First-principles data

Y6SnTe3S2 (C2/m); r2SCAN+rVV10; ε′(633 nm): 2.8; optical dielectric constant (imaginary part, 633 nm): 8.2
Na2MnCl4 (sodium manganese chloride) (Cmmm); r2SCAN+U+rVV10 shifted to the HSE06 gap; a-axis refractive index at 589 nm: 1.66; refractive index nb at 589 nm: 1.67; real part of the refractive index for E ∥ c at 589 nm: 1.68
Ca-Sc-Au-Al compound CaScAu4Al2 (R-3m); r²SCAN; absorption cross section per unit volume of a small sphere in water from 400 to 700 nm: 27 μm²/μm³; absorption cross section per unit volume of a small sphere in water from 700 to 1350 nm: 4.1 μm²/μm³
C18H14F4I2N4 (C2/m); r2SCAN+rVV10; average volume per atom: 10.7 Å³/atom; vs lab value: volume 11.67 Å³/atom (296 K, diffraction)